DFT results

C₄H₈N₂S₄ [C2/m, no. 12]
functional: MACE-MPA-0 (machine-learned potential)
remark: doubtful: it includes the strain energy of another functional's geometry
formation energy: -0.1 eV/atom

PdAl₂ [Fm-3m, no. 225]
functional: PET-OMat-S (machine-learned potential)
formation energy: -0.6 eV/atom

VCu₂ [Immm, no. 71]
functional: RPA@PBEsol
remark: doubtful: it includes the strain energy of another functional's geometry
formation energy: 0.1 eV/atom

Pt₄Mn₃Fe [I4/mmm, no. 139]
functional: PBEsol
remark: not the ground state
formation energy: -0.2 eV/atom

IrRh2Co2Pt3 [Fmmm]
functional: MACE-MPA-0 (machine-learned potential)
formation energy: 0.0 eV/atom

CaHfO₃ [R-3, no. 148]
functional: HSE06
remark: doubtful: it includes the strain energy of another functional's geometry
formation energy: -3.5 eV/atom
experimental value: CaHfO3 (Pnma): formation enthalpy -425.1 kcal/mol (298 K)

Cs₂Sc₂As₂O [I4/mmm, no. 139]
functional: HSE06
remark: doubtful: it includes the strain energy of another functional's geometry
formation energy: -1.6 eV/atom

URhGa₅ [P4/mmm, no. 123]
functional: PBEsol
formation energy: -0.4 eV/atom

Sc₃FeS₆ [R-3, no. 148]
functional: r2SCAN
formation energy: -1.7 eV/atom

MgHg₅Se₆ [R3, no. 146]
functional: MACE-MPA-0 (machine-learned potential)
formation energy: -0.4 eV/atom

K₂HfPoO₆ [Fm-3m, no. 225]
functional: SCAN+rVV10
formation energy: -2.1 eV/atom

Po3P2 [R-3m]
functional: LDA
formation energy: 0.2 eV/atom

BaMgZn₂ [R3m, no. 160]
functional: PET-MAD-S 1.6 (machine-learned potential)
formation energy: -0.2 eV/atom

BaWPO₆ [P312, no. 149]
functional: WC
remark: doubtful: it includes the strain energy of another functional's geometry
formation energy: -2.3 eV/atom

TiNbSb [Pnma]
functional: vdW-DF3-opt1
remark: doubtful: it includes the strain energy of another functional's geometry
formation energy: -0.3 eV/atom

Ba₂MgB₂O₆ [R-3m, no. 166]
functional: r2SCAN
formation energy: -3.0 eV/atom

Cu₂Sn₂P₃Sb [C2, no. 5]
functional: MACE-MPA-0 (machine-learned potential)
formation energy: 0.0 eV/atom

Mg₂Sn₂S₃Se [R-3m, no. 166]
functional: r2SCAN
formation energy: -1.0 eV/atom

Pd₂AuCuSn₄ [P312, no. 149]
functional: PBEsol
formation energy: -0.3 eV/atom

CdAlCl₅ [Immm, no. 71]
functional: r2SCAN
formation energy: -1.4 eV/atom

Mg₃ZnSTeSe₂ [Amm2, no. 38]
functional: HSE06
formation energy: -1.1 eV/atom

GdAgGe [P6₃/mmc, no. 194]
functional: PBEsol
formation energy: -0.6 eV/atom

RhCo₂Cu₂Al₅ [C2/m, no. 12]
functional: MACE-MPA-0 (machine-learned potential)
formation energy: -0.4 eV/atom

CrPt2Ni [I-4m2]
functional: SevenNet-l3i5 (machine-learned potential)
formation energy: -0.2 eV/atom

tarbuttite (HZn₂PO₅)
functional: r2SCAN
formation energy: -2.0 eV/atom

IrGa [R-3m, no. 166]
functional: PBEsol
formation energy: -0.3 eV/atom
experimental value: IrGa (Pm-3m): formation enthalpy -86.6 kJ/mol (298 K, direct synthesis calorimetry)

PtN₂O₂ [R-3m, no. 166]
functional: MACE-MPA-0+D3(BJ) (machine-learned potential)
remark: doubtful: it relaxed to a cell whose proportions differ from the given one's by over 8%
formation energy: -0.4 eV/atom

Hg₂Zn₃Se₃Te₂ [Cm, no. 8]
functional: PBEsol
formation energy: -0.4 eV/atom

Pb₄H₆Cl₁₀Si₄ [P-1, no. 2]
functional: r2SCAN+D3(BJ)
formation energy: -0.5 eV/atom

FeTl₂ [I4₁/amd, no. 141]
functional: r2SCAN
remark: doubtful: it includes the strain energy of another functional's geometry
formation energy: 0.5 eV/atom

PbMgS₂ [P3m1, no. 156]
functional: PET-MAD-S 1.6 (machine-learned potential)
formation energy: -1.0 eV/atom

MnCoPtAl [F-43m, no. 216]
functional: SevenNet-l3i5 (machine-learned potential)
formation energy: -0.6 eV/atom